Sn8(SCN)7(SeCN)F8 (Cm) / HSE06+D3 / computed bandgap 3.52 eV
LiSiB (F-43m) / r2SCAN+rVV10 / computed bandgap 0.31 eV
Hg16ZnBe15Te32 (I-4) / HSEsol / computed bandgap 1.87 eV
Th6MnTl2 (P-62m) / revTPSS / computed bandgap 0.00 eV
beta-Al2TiO5 (Cmcm) / DD-r2SCANH / computed bandgap 5.93 eV
Li2BaSnSe4 (Ama2) / HSE06+D3 / computed bandgap 2.81 eV; vs experiment: Li2BaSnSe4 (tetragonal, I-42m): band gap = 2.18 eV
rock-salt barium sulphide / HSE / computed bandgap 3.12 eV; vs experiment: band gap = 3.88 eV
ordered Sr0.5Ca0.5O2 (C2) / HSE / computed bandgap 5.14 eV
CoTi7(CO3)16 (P-1) / r²SCAN / computed bandgap 0.54 eV
AgMoO2(PO4) (P21/c) / r²SCAN / computed bandgap 2.18 eV
GaAl15Sb16O48 (R3) / optB86b-vdW / computed bandgap 2.90 eV
HgTa2O6 (Pbcn) / HSE / computed bandgap 4.57 eV
CaSc2Cu4Si4 (Immm) / r²SCAN / computed bandgap 0.00 eV
TiGeTe4 (Cmc21) / r2SCAN+rVV10 / computed bandgap 0.32 eV
LiZnAsO4 (I-4) / HSE / computed bandgap 5.23 eV
Hg2ZnSe3 (Cc), start: HSE06 / GW (G0W0 from HSE06) / computed bandgap 0.77 eV
AuCdSb (F-43m) / HSE / computed bandgap 0.00 eV
NdNiGa2 (Cmmm) / BEEF-vdW (remark: 4f levels left out) / computed bandgap 0.00 eV
MgRuGe (P4/nmm) / r2SCAN+rVV10 / computed bandgap 0.00 eV
Ba5Ti2N6 (P-1) / HSE / computed bandgap 2.41 eV
SrMg8Zn15S24 (P1) / r2SCANh / computed bandgap 3.84 eV
RbBiCl4 (Cmc21) / r2SCAN+rVV10 / computed bandgap 2.35 eV
AlSiS (R-3m) / r2SCAN+rVV10 / computed bandgap 1.10 eV
gallium germanium telluride (P-3m1) / HSE06+D3 / computed bandgap 1.24 eV
ordered ZnSn0.5Ge0.5N2 (Pmn21) / HSE / computed bandgap 1.95 eV
Gd3AlO (P4/mbm) / HSE / computed bandgap 0.00 eV
La5AlSi2O13 (Pm) / HSE / computed bandgap 6.11 eV
AlSiSe (R-3m) / HSE / computed bandgap 1.92 eV
half-Heusler LiMgBi / evGW0 / computed bandgap 1.53 eV; vs experiment: band gap = 0.4 eV (antifluorite type)
Y17Zr6MoO36 (P1) / HSE / computed bandgap 1.41 eV
NiTe7Se8O32 (P1) / HSE / computed bandgap 3.71 eV
WZ gallium(III) arsenide / HSE / computed bandgap 1.43 eV; vs experiment: GaAs (F-43m): band gap = 1.4 eV (300 K)